Computed values

Crystal	Symmetry	System	Theory	Result	lab value
Na2CoS2	Ibam	-	HSE06	highest magnetic moment on any atom 2.45 μ_B; μ<sub>0M</sub> 0.00 T; energy advantage of parallel spin alignment over the best alternative arrangement -85 meV per magnetic atom	-
AlO<sub>4</sub>Sb	P2/c	-	derived from r2SCAN and from AFQMC on cohesion (with the RPA's size correction)	AFQMC cohesive energy density 0.521 eV/Å³	-
MgSn2F6	P21/c	-	a learned potential, Reuss's bound at 300 K, on a structure that the potential relaxed and DFT didn't	Reuss-averaged bulk modulus B<sub>R</sub> at room temperature (ML potential) 10.4 GPa	-
NaMg2PCl2	P-3m1	-	r2SCAN+rVV10	cell volume per atom 23.1 Å^3/atom	-
CoF<sub>6</sub>Sc	R-3	-	PBE0	calculated bandgap 4.93 eV	-
rhombohedral perovskite Br<sub>3</sub>CsGe	-	-	r2SCAN+rVV10	density 4.24 g cm⁻³; energy above the convex hull of competing phases -28 meV per atom; cohesive energy E<sub>c</sub> 3.10 eV per atom	-
O<sub>4</sub>TiV	Cmmm	-	HSE06	formation enthalpy -2.86 eV per atom	-
Cs<sub>2</sub>HfI<sub>6</sub>	Fm-3m	-	r²SCAN	r2SCAN electronic dielectric constant 4.04	-
CaGe<sub>2</sub>Pt<sub>2</sub>	P4/nmm	-	r²SCAN	magnetic moment per atom 0.00 μB per atom	-
Be<sub>4</sub>Co<sub>5</sub>P	R-3m	-	r²SCAN	calculated bandgap 0.00 eV	-
Br<sub>3</sub>CsMg	P6<sub>3</sub>/mmc	-	r2SCAN+rVV10	density 4.15 g cm⁻³; energy above the convex hull of competing phases -40 meV per atom; cohesive energy E<sub>c</sub> 3.30 eV per atom	-
Cl<sub>3</sub>I<sub>3</sub>Sc<sub>4</sub>	Cm	-	r²SCAN	r2SCAN electronic dielectric constant 6.27	-
KSbSc<sub>2</sub>Se<sub>2</sub>	P-3m1	-	r²SCAN	cell volume per atom 26.1 Å^3/atom	-
MnRuVO6	P312	-	r2SCAN+U	density 5.38 g cm⁻³; energy above the convex hull of competing phases 67 meV per atom; total DOS at the Fermi energy 0.03 per eV per atom	-
RbAuSe	Cmcm	-	HSE06	magnetic moment per atom 0.00 μB per atom	-
LaOSeTl	P-3m1	-	r²SCAN	formation enthalpy -2.27 eV per atom	-
AcPdSe<sub>3</sub>Y	Cmcm	-	HSE06	calculated bandgap 1.22 eV	-
Br<sub>4</sub>F<sub>2</sub>Rb<sub>2</sub>V	I4/mmm	-	r2SCAN+U+rVV10	current spin polarization P (maximized over direction) 0.0 %; maximum altermagnetic spin splitting 0.00 eV; avg. altermagnetic splitting ΔE<sub>avg</sub> 0.000 eV	-
B<sub>4</sub>Co<sub>2</sub>GdNi<sub>2</sub>	P4<sub>2</sub>mc	-	r²SCAN	density 8.22 g cm⁻³; energy above the convex hull of competing phases 49 meV per atom; cohesive energy E<sub>c</sub> 5.69 eV per atom; total DOS at the Fermi energy 0.45 per eV per atom	-
Cs<sub>2</sub>GaNiO<sub>4</sub>	I-4	-	r2SCAN+U	density 5.37 g cm⁻³; energy above the convex hull of competing phases 69 meV per atom	-
LaNaO<sub>8</sub>W<sub>2</sub>	I4/m	-	r²SCAN	magnetic moment per atom 0.00 μB per atom	-
GdK<sub>2</sub>O<sub>3</sub>	P2/m	-	r²SCAN	calculated direct band gap 2.10 eV	-
MgRuVO6	P-421m	-	r²SCAN	density 4.86 g cm⁻³; energy above the convex hull of competing phases 70 meV per atom; cohesive energy E<sub>c</sub> 5.34 eV per atom	-
CCaO<sub>3</sub>	C2	-	r2SCAN0	magnetic moment per atom 0.00 μB per atom	-
AuPd	Pm-3m	-	r²SCAN	cell volume per atom 16.3 Å^3/atom	-
CoO<sub>6</sub>SbSr<sub>2</sub>	R-3	NM calculation	r²SCAN	cell volume per atom 11.8 Å^3/atom	-
AsCdO<sub>6</sub>V	Cm	-	HSE06	calculated bandgap 3.53 eV	-
AsHg<sub>3</sub>IO<sub>4</sub>	P2<sub>1</sub>	-	HSE06+D3	cell volume per atom 17.3 Å^3/atom	-
AlCa<sub>2</sub>Ga<sub>3</sub>	P3m1	-	r²SCAN	G-modulus 48 GPa; E-modulus 112 GPa	-
Rh2PdSi	Pnma	-	PBE	cell volume per atom 14.0 Å^3/atom	-
Fe<sub>2</sub>N	P-1	-	r²SCAN	cell volume per atom 10.2 Å^3/atom	Fe2N (P-31m): volume 9.75 Å³/atom (diffraction)
B<sub>2</sub>Co<sub>3</sub>Sc	P6/mmm	-	r²SCAN	highest magnetic moment on any atom 0.54 μ_B; modulus of the electron spin polarization P(E<sub>F</sub>) 4 %	-